Simulation summary

Sc3Y2Ga2N7 (R3m), at 3 GPa by HSE06 => theoretical band-gap energy 1.35 eV
Co2PtNiN (P4/mmm), pressure: 10 GPa by HSE06 => theoretical band-gap energy 0.00 eV
Pt7Ge (Fm-3m) by PBEsol => theoretical band-gap energy 0.00 eV
Ti3SnO8 (P2), uniaxial [100] strain of +1.5%, laterally clamped by r2SCANh => theoretical band-gap energy 3.67 eV
Cd4SeTeS2 (Amm2) by HSE06@PBE => theoretical band-gap energy 1.06 eV
CO2 (P42/mnm) by vdW-DF-cx => theoretical band-gap energy 6.83 eV
Li6UO6 (R-3m), +2% biaxial strain in the (0001) plane by r2SCAN => theoretical band-gap energy 2.37 eV
La4BiSe2S (Fmmm) by vdW-DF-cx => theoretical band-gap energy 0.00 eV
Pb4ZnSe5 (R-3m) by HSE06 => theoretical band-gap energy 0.55 eV
SnF2O3S2 (P3121) by HSE06+D3(BJ) => theoretical band-gap energy 1.07 eV
Mg4SSe2Te (Pmm2), pressure: 2 GPa by HSE06@PBE => theoretical band-gap energy 2.81 eV
hcp Fe (P63/mmc), applied [11-20]–[1-100] shear of +3.6% by MN12-SX => theoretical band-gap energy 0.00 eV [experiment: unstrained Fe (Im-3m): band gap = 0 eV (a metal, no gap)]
NiCu4Ag4 (I4/mmm) by r2SCAN => theoretical band-gap energy 0.00 eV
Cs2SnF6 (Fm-3m) by evGW@r2SCAN => theoretical band-gap energy 11.43 eV
La2Y3LuO9 (P3m1) by HSEsol => theoretical band-gap energy 5.42 eV
TlCuSe (P63/mmc), on the lattice of KCuSe by HSE12 => theoretical band-gap energy 0.69 eV [experiment: TlCuSe (P4/nmm): band gap = 0.56 eV (polycrystal, doped, Arrhenius fit of Hall carrier density)]
Pd6InSb (P4/mmm) by HSE06 => theoretical band-gap energy 0.00 eV
LiCrO2 (C2/m) by SCAN => theoretical band-gap energy 2.73 eV
MoPd5Te (P4/mmm) by PBEsol => theoretical band-gap energy 0.00 eV
wurtzite-derived BeSiN2, ε_biax = -0.5% in the (010) plane by PBEsol => theoretical band-gap energy 4.94 eV
PbGe3O8 (C2/m), +1.6% uniaxial strain along [010], other dimensions held by BLYP => theoretical band-gap energy 0.00 eV
InAl2C (P63/mmc), pressure: 6 GPa by HSE06 => theoretical band-gap energy 0.00 eV
HfFeBC (P4/nmm), +4.5% biaxial strain in the (001) plane by r2SCAN+SOC (remark: not the ground state) => theoretical band-gap energy 0.00 eV
C2H6Hg (P21/c) by r2SCAN+rVV10 => theoretical band-gap energy 4.29 eV
Ba4SnGe3O12 (P1), ε_biax = +1% in the (001) plane by HSE06 => theoretical band-gap energy 4.70 eV
CdMoN2 (P63mc), -1.5% uniaxial strain along [0001] by r2SCAN => theoretical band-gap energy 0.00 eV
C14H14N4O6 (P-1), uniaxial [010] strain of +2.4%, laterally clamped by RS-DDH => theoretical band-gap energy 5.11 eV
C3H20N4S10 (Fmm2) by PBE0 => theoretical band-gap energy 3.20 eV
Li3BiSe4 (I-42m) by r2SCAN => theoretical band-gap energy 0.86 eV
CrIBr2 (C2), spins alternating (001) planes by HSE12 => theoretical band-gap energy 2.68 eV
SbAsTe3 (C2/m) by HSE06+D3(BJ) => theoretical band-gap energy 0.47 eV
Ni3Sb2 (Ibam), ε_biax = +2% in the (001) plane by HSE06 => theoretical band-gap energy 0.00 eV